DFT results

## Hg₃MgS₄ (P-43m)
PBEsol results
stiffness matrix element C44: 24.15 GPa
VRH Poisson's ratio: 0.376
polycrystalline longitudinal sound velocity: 3.562 km/s
speed of sound (shear waves, polycrystal): 1.588 km/s
Θ_D (elastic): 183.4 K

## NaZnTeH (R-3m)
PBEsol results
mean atomic volume: 21.2 Å³/atom

## Ru2PtPd (P4/mmm)
r2SCAN+rVV10 results
theoretical band gap E_g: 0.00 eV

## Cr2InB2 (Cmmm)
r2SCAN+rVV10 results
remark: doubtful: it includes the strain energy of another functional's geometry
enthalpy of formation: -0.07 eV/atom

## Ti3Mo3PtAl (R3)
r2SCAN results
cell length a: 7.060 Å
unit cell dimension c: 8.656 Å
crystal density: 8.713 g/cm³
nearest-neighbor distance averaged over all atoms: 2.550 Å

## Hf₃In₂Al (P4/mmm)
MACE-MPA-0 (machine-learned potential) results
shear modulus (VRH average): 54.93 GPa
modulus of elasticity (Hill average): 140.8 GPa
stiffness matrix element C11: 181.0 GPa
stiffness matrix element C12: 54.56 GPa
stiffness matrix element C13: 83.84 GPa
stiffness matrix element C33: 162.8 GPa

## Ta4AlW5 (P4/mmm), +1% biaxial strain in the (001) plane
PBEsol results
mean atomic volume: 16.5 Å³/atom

## zinc-blende MgSe (F-43m), under biaxial strain of +3% in the (001) plane
vdW-DF results
mean atomic volume: 28.7 Å³/atom

## BiSbTe3 (C2/m)
LDA results
highest zone-center phonon frequency of the computed cell: 160.8 cm^-1

## Cd2PtAg (P4/mmm)
PBEsol results
ρλ figure of merit for basal-plane transport: 13.40 10⁻¹⁶ Ω m²
out-of-plane (c-axis) ρλ product: 9.766 10⁻¹⁶ Ω m²
VRH Poisson's ratio: 0.359
polycrystalline longitudinal sound velocity: 3.696 km/s
speed of sound (shear waves, polycrystal): 1.731 km/s
Θ_D (elastic): 224.1 K

## HfSn₂GeO₈ (Cmm2)
r2SCAN+D3(BJ) results
enthalpy of formation: -2.33 eV/atom

## Lu₂Si₂O₇ (Fd-3m)
optB88-vdW results
remark: doubtful: it includes the strain energy of another functional's geometry
enthalpy of formation: -3.38 eV/atom

## beta1-Cu3Al (Fm-3m), +1.5% uniaxial strain along [111], other dimensions held
r2SCAN results
theoretical band gap E_g: 0.00 eV

## YHfN₂ (R-3m)
PET-OMat-S (machine-learned potential) results
mean atomic volume: 12.9 Å³/atom

## Y₂VFeO₂Se₄ (C2/m)
PBEsol+SOC results
net magnetic moment μ: 0.23 μB per atom

## InAsO₄ (Cmmm)
TASK results
harmonic mean of the directional hole effective masses: 1.551 m_e

## Sr3BN3 (P4/mmm)
r2SCAN+SOC results
mean atomic volume: 17.5 Å³/atom

## NiPtF6 (R-3), +0.75% biaxial strain in the (10-10) plane
HSE06 results
unit cell dimension c: 13.72 Å
crystal density: 6.025 g/cm³
nearest-neighbor distance averaged over all atoms: 1.943 Å
shortest Pt–X distance (X in the first shell): 1.934 Å
d_max from Pt to its first coordination shell: 1.935 Å
strain perpendicular to the (10-10) plane: -0.547 %
measured: unstrained NiPtF6 (LiSbF6 type, R-3): a = 4.94, c = 13.69 Å (powder), density 6.35 g/cm³ (powder)

## TaRhPt (P6₃/mmc)
vdW-DF-cx results
theoretical band gap E_g: 0.00 eV

## TiZrVSe₆ (R3)
r2SCAN+rVV10 results
enthalpy of formation: -1.21 eV/atom

## BaAg2SiSe4 (I-42m), +1.5% biaxial strain in the (001) plane
PBEsol results
total energy per atom referenced to zero strain: 3.048 meV/atom
avg. in-plane stress (+ = tension): 1.297 GPa

## C49 HfSi₂ (Cmcm), under biaxial strain of +1.5% in the (010) plane
PET-OMat-S (machine-learned potential) results
mean atomic volume: 16.7 Å³/atom
measured: unstrained HfSi2 (Cmcm): volume 16.23 Å³/atom (diffraction)

## Li2O (P42/mnm), +3% biaxial strain in the (001) plane
PET-OMAD-S (machine-learned potential) results
mean atomic volume: 9.8 Å³/atom
measured: unstrained Li2O (Fm-3m): volume 8.26 Å³/atom (diffraction)

## WCo₂Cu (I4/mmm)
MACE-MPA-0 (machine-learned potential) results
enthalpy of formation: 0.07 eV/atom